Simulation summary

We ran PBEsol on cubic Ag6ZnGa (space group Fm-3m, cubic) and found that its density ρ is 10.03 g/cm^3 and its density of states at the Fermi level is 0.28 per eV per atom. When trigonal Lu3Al5C6 (space group P31m, trigonal) is calculated with r2SCAN+rVV10, the E_f is -0.5 eV/atom. When rhombohedral SrSnN2 (space group R-3m, rhombohedral) is calculated with r2SCAN, the highest hole effective mass in any crystal direction is 1.45 mₑ, the splitting between the top two valence bands at the VBM is 0.63 eV, the minimum energy separation to the next conduction band for states near the CBM is 2.42 eV and the minimum splitting between the top two valence bands near the VBM is 0.21 eV. We ran r2SCAN on orthorhombic CaPbO3 (space group Pna2_1, orthorhombic) (no spin) and found that its E_f is -1.9 eV/atom. When rhombohedral Li3Be2Si2 (space group R-3m, rhombohedral) is calculated with r2SCAN, the magnetic moment per atom is 0.0 μ_B/atom. When orthorhombic CuCo3O4 (space group Cmce, orthorhombic) is calculated with r2SCAN+U, the density ρ is 6.54 g/cm^3. When orthorhombic Be2ThTe2Se2 (space group Cccm, orthorhombic) is calculated with r2SCAN, the magnetic moment per atom is 0.0 μ_B/atom. When chalcopyrite LiInTe2 (space group I-42d, tetragonal) is calculated with r2SCAN+rVV10 (remark: without LO-TO splitting), the highest-frequency Γ mode without LO–TO splitting is 331 cm-1. When rhombohedral AgLuTe2 (space group R-3m, rhombohedral) is calculated with r2SCAN, the static dielectric constant κ is 27. In the lab, PdSbSe (phase not stated) shows a superconducting temperature of 1 K. We ran isotropic Eliashberg theory in PBEsol on ullmannite-type PdSbSe and found that its isotropic Migdal–Eliashberg critical temperature is 0.1 K. We ran r2SCAN on triclinic LaAgNb4O12 (space group P1, triclinic) and found that its magnetic moment per atom is 0.0 μ_B/atom. Experimentally, LiBF4 (P3121) has a volume of 12.67 Å³/atom (200 K, diffraction). We ran r2SCAN on tetragonal LiBF4 (space group I-4, tetragonal) and found that its mean atomic volume is 15 Å³/atom. We ran r2SCAN+rVV10 on SrHgSiS4 (space group Ama2) and found that its magnetic moment per atom is 0.0 μ_B/atom. We ran r2SCAN on DyCuW2O8 (space group P-1) and found that its density ρ is 7.79 g/cm^3 and its signed distance to the hull of all other phases (positive above) is 21 meV per atom. Experimentally, LiCuO (I4/mmm) has a volume of 11.50 Å³/atom (diffraction). We ran r2SCAN+U on tetragonal LiCuO (space group I4/mmm, tetragonal) and found that its mean atomic volume is 11 Å³/atom. When monoclinic TlNbOI4 (space group C2, monoclinic) is calculated with r2SCAN, of the electrons alone, at long wavelengths, the birefringence Δn is 0.598 and the optical refractive index is 2.722.